Compound, Symmetry, Case, Theory, Remark, Result, lab value
HfB (hafnium monoboride), No. 225, on the lattice of HfC, PET-OMat-S (machine-learned potential), -, shear modulus (Hill average) 136.6 GPa; Young's modulus (Hill average) 350.7 GPa; elastic constant C11 600.9 GPa; elastic constant C12 104.5 GPa; elastic constant C44 89.53 GPa; Poisson's ratio (Hill average) 0.283, -
rock-salt TiN, Fm-3m, -, GFN1-xTB (tight binding), -, shear modulus (Hill average) 103.7 GPa; Young's modulus (Hill average) 271.4 GPa; elastic constant C11 376.6 GPa; elastic constant C12 167.7 GPa; elastic constant C44 103.1 GPa, "shear modulus = 173 GPa (Brillouin scattering), Young's modulus = 440 GPa, C11 = 631 GPa (cubic), C12 = 165 GPa (cubic), C44 = 170 GPa (cubic)"
W4Se5Te3, P3m1, -, PET-OMAD-S+D3(BJ) (machine-learned potential), -, shear modulus (Hill average) 45.84 GPa; Young's modulus (Hill average) 113.5 GPa; elastic constant C11 207.9 GPa; elastic constant C12 35.75 GPa; elastic constant C13 24.45 GPa; elastic constant C33 102.5 GPa, -
Cu₃CoSb₂, No. 99, -, MACE-MPA-0 (machine-learned potential), -, shear modulus (Hill average) 33.47 GPa; Young's modulus (Hill average) 90.85 GPa; elastic constant C11 134.9 GPa; elastic constant C12 89.25 GPa; elastic constant C13 90.97 GPa; elastic constant C33 142.3 GPa, -
Nb₃MoCo₁₂, No. 123, -, SevenNet-0 (machine-learned potential), -, shear modulus (Hill average) 58.62 GPa; Young's modulus (Hill average) 161.8 GPa; elastic constant C11 274.3 GPa; elastic constant C12 196.3 GPa; elastic constant C13 199.8 GPa; elastic constant C33 286.3 GPa, -
zinc-blende indium mononitride, -, -, DFT-PBEsol, -, shear modulus (Hill average) 52.81 GPa; Young's modulus (Hill average) 140.3 GPa; energy relative to the wurtzite structure 11.06 meV/atom; Poisson's ratio (Hill average) 0.328; Vickers hardness (empirical estimate) 7.974 GPa; longitudinal speed of sound in a polycrystal 5.455 km/s, InN (P63mc): Vickers hardness = 11.2 GPa
Ta, Im-3m, -, MACE-MPA-0 (machine-learned potential), -, shear modulus (Hill average) 34.28 GPa; Young's modulus (Hill average) 97.35 GPa; elastic constant C11 240.6 GPa; elastic constant C12 184.0 GPa; elastic constant C44 38.96 GPa; Poisson's ratio (Hill average) 0.420, "shear modulus = 68.9 GPa (fiber), Young's modulus = 186 GPa (body-centered cubic, 298 K), C11 = 267 GPa (bcc), C12 = 157.4 GPa (single crystal, 300 K), C44 = 82 GPa (single crystal, 300 K), Poisson's ratio = 0.342 (fiber)"
layered hexagonal scandium(III) nitride, -, -, DFT (LDA), -, shear modulus (Hill average) 73.51 GPa; Young's modulus (Hill average) 194.4 GPa; Poisson's ratio (Hill average) 0.322, -
RuP₂ (ruthenium diphosphide), No. 58, on the lattice of RuAs2, PET-OMAD-S (machine-learned potential), -, shear modulus (Hill average) 92.17 GPa; Young's modulus (Hill average) 208.9 GPa; Poisson's ratio (Hill average) 0.133; longitudinal speed of sound in a polycrystal 6.333 km/s; transverse speed of sound in a polycrystal 4.119 km/s; elastic Debye temperature 527.0 K, -
Ca₃Y₃Sn₂, No. 47, -, PET-OMat-S (machine-learned potential), -, shear modulus (Hill average) 24.80 GPa; Young's modulus (Hill average) 60.92 GPa, -
TiV₂NbO₈, No. 6, -, PET-OMat-S (machine-learned potential), doubtful: it relaxed to a cell whose proportions differ from the given one's by over 8%, shear modulus (Hill average) 25.17 GPa; Young's modulus (Hill average) 69.64 GPa; Poisson's ratio (Hill average) 0.383; longitudinal speed of sound in a polycrystal 6.815 km/s; transverse speed of sound in a polycrystal 2.965 km/s; elastic Debye temperature 381.0 K, -
trirutile-type lithium hexafluorotitanate, -, -, DFT-PBE, -, shear modulus (Hill average) 27.23 GPa; Young's modulus (Hill average) 68.59 GPa; elastic constant C11 81.01 GPa; elastic constant C12 39.33 GPa; elastic constant C13 23.65 GPa, -
zinc-blende SiGe, F-43m, -, DFT-r2SCAN, -, shear modulus (Hill average) 62.97 GPa; Young's modulus (Hill average) 151.4 GPa; energy relative to the P-3m1 structure -3.77 meV/atom; Poisson's ratio (Hill average) 0.202; Vickers hardness (empirical estimate) 9.508 GPa, -
GaAl₂N₂As, No. 156, -, PET-OMat-S (machine-learned potential), -, shear modulus (Hill average) 60.97 GPa; Young's modulus (Hill average) 155.4 GPa; elastic constant C11 185.4 GPa; elastic constant C12 72.79 GPa; elastic constant C13 65.95 GPa; elastic constant C33 262.6 GPa, -
Pd₄Ni₂Ge₃, No. 38, -, PET-OMat-S (machine-learned potential), -, shear modulus (Hill average) 36.58 GPa; Young's modulus (Hill average) 101.7 GPa, -
Zn₂In₃AlO₈, No. 166, -, SevenNet-0 (machine-learned potential), -, shear modulus (Hill average) 55.56 GPa; Young's modulus (Hill average) 147.8 GPa; elastic constant C11 224.9 GPa; elastic constant C12 111.2 GPa; elastic constant C13 98.94 GPa; elastic constant C33 239.6 GPa, -
wurtzite ZnSe, P63mc, -, PET-OMAD-S (machine-learned potential), -, shear modulus (Hill average) 29.04 GPa; Young's modulus (Hill average) 75.70 GPa; elastic constant C11 106.1 GPa; elastic constant C12 49.11 GPa; elastic constant C13 36.73 GPa; elastic constant C33 120.3 GPa, "ZnSe (F-43m): shear modulus = 28.5 GPa (polycrystal), Young's modulus = 70.97 GPa"
Zn₇S₅Se₂, No. 119, -, PET-MAD-S 1.6+D3(BJ) (machine-learned potential), -, shear modulus (Hill average) 32.91 GPa; Young's modulus (Hill average) 85.90 GPa; elastic constant C11 126.4 GPa; elastic constant C12 34.19 GPa; elastic constant C13 60.18 GPa; elastic constant C33 99.56 GPa, -
PbSn₂SSe₂, No. 156, -, PET-OMAD-S (machine-learned potential), -, shear modulus (Hill average) 23.32 GPa; Young's modulus (Hill average) 61.03 GPa; elastic constant C11 85.01 GPa; elastic constant C12 31.04 GPa; elastic constant C13 45.29 GPa; elastic constant C33 65.28 GPa, -
hexagonal zinc telluride, No. 186, -, revPBE, -, shear modulus (Hill average) 21.13 GPa; Young's modulus (Hill average) 54.01 GPa; elastic constant C11 70.81 GPa; elastic constant C12 29.02 GPa; elastic constant C13 20.52 GPa, "ZnTe (F-43m): shear modulus = 23.5 GPa, Young's modulus = 61.1 GPa"
AlSb (aluminium antimonide), No. 216, on the lattice of GaSb, DFT-r2SCAN, -, shear modulus (Hill average) 32.64 GPa; Young's modulus (Hill average) 83.34 GPa; elastic constant C11 92.12 GPa; elastic constant C12 47.12 GPa; elastic constant C44 41.89 GPa, "unstrained AlSb (F-43m): shear modulus = 33 GPa (polycrystal, 298 K), Young's modulus = 83 GPa (polycrystal, 298 K); unstrained AlSb (cubic ZnS structure, F-43m): C12 = 44.3 GPa, C44 = 41.6 GPa; unstrained AlSb (sphalerite, F-43m): C11 = 89.39 GPa (300 K, ultrasonic wave propagation)"
PtCu₂Co₂, No. 160, -, PET-OMat-S (machine-learned potential), -, shear modulus (Hill average) 76.50 GPa; Young's modulus (Hill average) 200.6 GPa; elastic constant C11 324.0 GPa; elastic constant C12 131.1 GPa; elastic constant C13 100.2 GPa; elastic constant C33 288.9 GPa, -
TaMoW₂, No. 216, -, SevenNet-0 (machine-learned potential), -, shear modulus (Hill average) 41.62 GPa; Young's modulus (Hill average) 118.9 GPa; elastic constant C11 328.7 GPa; elastic constant C12 247.8 GPa; elastic constant C44 42.41 GPa; Poisson's ratio (Hill average) 0.428, -
ordered Sn₀.₂₅Ge₀.₃₇₅Si₀.₃₇₅, No. 6, -, PET-OMAD-S (machine-learned potential), -, shear modulus (Hill average) 31.75 GPa; Young's modulus (Hill average) 81.38 GPa; Poisson's ratio (Hill average) 0.282; Vickers hardness (empirical estimate) 4.794 GPa; longitudinal speed of sound in a polycrystal 4.769 km/s; transverse speed of sound in a polycrystal 2.629 km/s, -